Within PET-OMAD-S (machine-learned potential), monoclinic CuCdGaS3 (space group Cm, monoclinic) (under biaxial strain of -3% in the (001) plane) is found to have an atomic volume of 20 Å³/atom. trigonal AlB2P3 (space group P3m1, trigonal) was studied in DFT-HSE06, where its atomic volume equals 14 Å³/atom. rhombohedral YTl2InCl6 (space group R3, rhombohedral) was studied in AM05, where its atomic volume equals 34 Å³/atom. Within r2SCAN+rVV10, Mg6TiO8 (space group Fm-3m) (-0.75% uniaxial strain along [001]) is found to have an atomic volume of 10 Å³/atom. Within DFT (LDA), Rb3LuBr4Cl2 (space group P-1) is found to have an atomic volume of 33 Å³/atom. Within SCAN+rVV10, trigonal Sc2GeSb2Te7 (space group P-3m1, trigonal) (under biaxial strain of +1% in the (0001) plane) is found to have an atomic volume of 31 Å³/atom. tetragonal LiCuGa2S4 (space group I-42m, tetragonal) was studied in DFT-HSE06, where its atomic volume equals 19 Å³/atom. Within SevenNet-0 (machine-learned potential), Ir4Cu3 (space group R3) is found to have an atomic volume of 14 Å³/atom. Within DFT-r2SCAN, V3Ru (space group Immm) is found to have an atomic volume of 13 Å³/atom. Within DFT-r2SCAN, hexagonal LiZnSb (space group P63mc, hexagonal) is found to have an atomic volume of 20 Å³/atom. Within DFT-PBEsol, monoclinic KRbTl2O2 (space group Cm, monoclinic) is found to have an atomic volume of 24 Å³/atom. Within DFT-r2SCAN, 3C-AlN (under biaxial strain of +1.5% in the (001) plane) is found to have an atomic volume of 11 Å³/atom. In the lab, unstrained AlN (P63mc) shows a volume of 10.43 Å³/atom (diffraction). CdPbSb2 (space group I-42d) was studied in MACE-MPA-0 (machine-learned potential), where its atomic volume equals 37 Å³/atom. Within GFN1-xTB (tight binding), In7N2P4As (space group R3m) is found to have an atomic volume of 24 Å³/atom. Within DFT-r2SCAN, orthorhombic RbNaAuAs (space group Ama2, orthorhombic) is found to have an atomic volume of 29 Å³/atom. Nb4Mo3Pt (space group Pmmm) (+1.5% biaxial strain in the (001) plane) was studied in DFT-HSE06, where its atomic volume equals 17 Å³/atom. SrMgZn2Si2 (space group P-3m1) was studied in DFT (LDA), where its atomic volume equals 19 Å³/atom. cubic CsCdCl3 was studied in MS-PBEl, where its atomic volume equals 31 Å³/atom. When it is measured, the volume is 28.12 Å³/atom (diffraction). Within PET-OMat-S (machine-learned potential), LaIrRh (space group Imma) is found to have an atomic volume of 19 Å³/atom. tetragonal ZnSiBi2 (space group I-42d, tetragonal) was studied in DFT-HSE06, where its atomic volume equals 31 Å³/atom. hexagonal Sn2Te (space group P63/mmc, hexagonal) was studied in DFT-HSE06, where its atomic volume equals 30 Å³/atom. Within Stillinger-Weber (force field), monoclinic CdHg4Se2STe2 (space group Cm, monoclinic) is found to have an atomic volume of 30 Å³/atom. Within DFT-PBEsol, rhombohedral Cu4SnSb10 (space group R3m, rhombohedral) is found to have an atomic volume of 31 Å³/atom. trigonal ZnO (space group P3m1, trigonal) was studied in vdW-DF-cx, where its atomic volume equals 12 Å³/atom. In experiments on ZnO (P63mc), the volume is 11.80 Å³/atom (diffraction).